DFT results

Within r²SCAN, MnFeSc₂O₆ (space group P2₁/c, no. 14) is found to have a volume per atom of 10.2 Å³/atom.
CrVO4-type titanium(III) phosphate was studied in r²SCAN, where its volume per atom equals 11.1 Å³/atom. Measurements on it find a volume of 11.09 Å³/atom (diffraction).
LiMn2O2(PO4) (space group P-1) was studied in r²SCAN+U, where its volume per atom equals 10.2 Å³/atom.
boron nitride (BN) (space group P6₃mc, no. 186) was studied in r²SCAN, where its volume per atom equals 11.3 Å³/atom. When BN (F-43m) is measured, the volume is 5.91 Å³/atom (diffraction).
Zr₅Al₃ (space group P6₃/mcm, no. 193) was studied in r²SCAN, where its volume per atom equals 20.9 Å³/atom.
Cs₅I₄Br (space group P4/mmm, no. 123) was studied in r²SCAN+rVV10, where its volume per atom equals 45.0 Å³/atom.
Within r²SCAN+U, MgFeF₄ (space group Cmmm, no. 65) is found to have a volume per atom of 11.6 Å³/atom.
dicalcium manganate (Ca₂MnO₄) (space group Cmce, no. 64) was studied in r²SCAN, where its volume per atom equals 11.5 Å³/atom.
K₃LuSb₂ (space group Ibam, no. 72) was studied in r²SCAN, where its volume per atom equals 41.7 Å³/atom.
Within r²SCAN+U, Sr₄VSb₃O₁₄ (space group Pmc2₁, no. 26) is found to have a volume per atom of 13.4 Å³/atom.
Within HSE06, Sr₂CuInO₃S (space group P4/nmm, no. 129) is found to have a volume per atom of 16.3 Å³/atom.
MoAl₁₂ (space group Im3̄, no. 204) was studied in r²SCAN, where its volume per atom equals 16.5 Å³/atom.
Within r²SCAN, Fe₃Rh₄Sb₅ (space group P4̄3m, no. 215) is found to have a volume per atom of 19.4 Å³/atom.
Within r²SCAN, PbCdS₂ (space group R3̄m, no. 166) is found to have a volume per atom of 23.4 Å³/atom.
Within r²SCAN, Mn₂Be (space group I4/mcm, no. 140) (nonmagnetic calculation) is found to have a volume per atom of 9.3 Å³/atom.
Tl₂PbMo₂O₈ (space group R3̄m, no. 166) was studied in r²SCAN, where its volume per atom equals 17.6 Å³/atom.
Cr₂OS₂ (space group P4/mmm, no. 123) was studied in GGA-PBE, where its volume per atom equals 21.8 Å³/atom.
Ba2LuBiO6 (space group Fm-3m) was studied in r²SCAN+rVV10, where its volume per atom equals 15.5 Å³/atom.
InCr₃Se₂S₄ (space group Imm2, no. 44) was studied in r²SCAN, where its volume per atom equals 20.4 Å³/atom.
NiTa₂S₆ (space group C2/m, no. 12) was studied in r²SCAN, where its volume per atom equals 20.1 Å³/atom.
AcSn2Br7 (space group C2/c) was studied in r²SCAN+rVV10, where its volume per atom equals 34.1 Å³/atom.
Mn2NiSb2 (space group P-6m2) was studied in r²SCAN, where its volume per atom equals 18.1 Å³/atom.
stannous oxalate (SnC₂O₄) (space group C2/c, no. 15) was studied in GGA-PBE, where its volume per atom equals 17.1 Å³/atom.
RbIn(CO₃)₂ (space group R3̄m, no. 166) was studied in r²SCAN+rVV10, where its volume per atom equals 13.4 Å³/atom.
Within r²SCAN+rVV10, Be₂NI (space group P4̄2₁m, no. 113) is found to have a volume per atom of 18.1 Å³/atom.
NaBa₂Cd₂Bi₄ (space group Cmce, no. 64) was studied in r²SCAN+rVV10, where its volume per atom equals 32.1 Å³/atom.
Within r²SCAN, Y₂BeB₂O₇ (space group P4̄2₁m, no. 113) is found to have a volume per atom of 9.7 Å³/atom.
Within r²SCAN+rVV10, K₃TcNCl₄ (space group P4/mmm, no. 123) is found to have a volume per atom of 21.5 Å³/atom.
Within r²SCAN+D4, LiIrH₈ (space group I4̄, no. 82) is found to have a volume per atom of 8.7 Å³/atom.
Within r²SCAN, Co₃Cu (space group P6₃/mmc, no. 194) is found to have a volume per atom of 11.0 Å³/atom.
Within r²SCAN+rVV10, La2O2(CO3) (space group Cm) is found to have a volume per atom of 14.0 Å³/atom.
K₃Na₃Lu₈O₁₅ (space group C2/m, no. 12) was studied in r²SCANh, where its volume per atom equals 14.2 Å³/atom.